wurtzite ZnTe, +2.4% (0001) biaxial strain, out-of-plane dimension fixed by PBE+D3(BJ) -> calculated Eg 1.2 eV; vs lab value: ZnTe (P63mc): band gap = 2.3 eV (nanostructure, micro-photoluminescence of single nanowires at room temperature)
ordered Hf0.5Zr0.5O2 in Cmmm, +1.6% [001] uniaxial strain by PET-OMat-S (machine-learned potential) -> mean atomic volume 13 Å^3/atom
ordered Mg0.75Cd0.25F2 in Cmmm, +4.5% [100] uniaxial strain by GGA-PBEsol -> electron effective mass m* 0.56 m_e
ordered Cd0.5Zn0.5Te in P-4m2 by GGA-PBEsol -> length of lattice vector a 4.415 Å, length of lattice vector c 6.302 Å, crystallographic density Dx 5.854 g/cc, average nearest-neighbor distance ⟨dNN⟩ 2.678 Å
TaNbC in P-3m1, +1.5% (11-20) biaxial strain, out-of-plane dimension fixed by PET-OMat-S (machine-learned potential) -> elastic strain energy 10.45 meV per atom, ⟨σ∥⟩ (tension positive) 7.514 GPa
Ag2NiSn in P4/nmm, +3% biaxial strain in the (110) plane by GGA-PBE (remark: doubtful) -> elastic strain energy 9.296 meV per atom
CdMnSeTe in P3m1, at the lattice parameters of CdZnSeTe by GGA-PBE -> largest atomic spin magnetic moment 4.234 μB
ordered Hf0.5Zr0.5NbO4 in Pmm2, +0.5% (001) biaxial strain by GGA-PBEsol -> calculated Eg 0.0 eV
ordered InP0.75Sb0.25 in Amm2 by PBE+D2 -> calculated Eg 0.0 eV
ordered Ba0.5Sr0.5PbO3 in Imm2 by PBE0@PBE -> calculated Eg 1.5 eV
TiSiC2 in P-4m2 by MACE-MPA-0 (machine-learned potential) -> Voigt–Reuss–Hill shear modulus 44.22 GPa, E_VRH 121.4 GPa, elastic modulus C11 272.6 GPa, elastic modulus C12 73.18 GPa, elastic modulus C13 135.2 GPa, elastic modulus C33 202.0 GPa
ordered Ga0.5Al0.5As0.5Sb0.5 in R3m, -1.5% (0001) biaxial strain by PET-MAD-S 1.6 (machine-learned potential) -> mean atomic volume 25 Å^3/atom
WTeO6 in P4/mbm by PET-MAD-S 1.6 (machine-learned potential) -> mean atomic volume 13 Å^3/atom
LiSbSe2 in Pmmm by HSEsol -> calculated Eg 0.0 eV
NaLiCu2Se2 in Immm by GGA-PBEsol -> maximum first-shell bond length around copper 2.258 Å
Sc2TaBiO8 in I-4 by rev-vdW-DF2 -> calculated Eg 1.6 eV
ZrTa2Si6 in C222, -1.6% (010) biaxial strain by r²SCAN -> maximum first-shell bond length around zirconium 2.895 Å, lattice strain perpendicular to the (010) planes 0.570 %
NbSnS4, sheet by GGA-PBEsol -> length of lattice vector a 3.478 Å, unit cell dimension b 6.418 Å, average nearest-neighbor distance ⟨dNN⟩ 2.484 Å, distance between the outermost atomic planes 2.893 Å
B2PN in P-4m2, -2.4% (001) biaxial strain, out-of-plane dimension fixed by GGA-PBEsol (remark: without LO-TO splitting) -> ω_max(Γ) 952 cm^-1
hcp Li in P6_3/mmc by RPBE -> direction-averaged Drude plasma frequency 6.506 eV, bare in-plane plasma frequency ωp,ab 6.375 eV, c-axis Drude plasma frequency 6.761 eV, orientation-averaged ρλ product 9.767 10⁻¹⁶ Ω m², ρλ figure of merit for basal-plane transport 10.04 10⁻¹⁶ Ω m², ρ × λ parallel to the c axis 9.271 10⁻¹⁶ Ω m²; vs lab value: Li (Im-3m): plasma energy = 6.4 eV (Drude fit to optical data), plasma energy = 6.4 eV (by fitting optical data)
4H-Si by GGA-PBEsol -> Debye temperature ΘD from the average sound velocity 621.0 K; vs lab value: Si (Fd-3m): Debye temperature = 640 K
CsCl-type RuSi in Pm-3m, -1% biaxial strain in the (001) plane by optB88-vdW -> average DOS within approximately ±0.2 eV of the Fermi level 0.138 states/eV per atom, elastic strain energy 4.483 meV per atom, ⟨σ∥⟩ (tension positive) -5.553 GPa
CoNi3B2 in C2 by MACE-MPA-0 (machine-learned potential) (remark: without LO-TO splitting) -> ω_max(Γ) 501 cm^-1
ordered Sc0.5In0.25Al0.25N in Pmmm, +1.5% (001) biaxial strain by AM05 -> electron effective mass m* 0.27 m_e